## Ni3S4 [R-3m]
vdW-DF2 results
V/N: 17 A^3/atom
experimental value: Ni3S4 (Fd-3m): volume = 15.10 Å³/atom (diffraction)

## ordered GaP0.875Sb0.125 [I-42m], (001) in-plane biaxial strain of +1.6%
GFN1-xTB (tight binding) results
V/N: 24 A^3/atom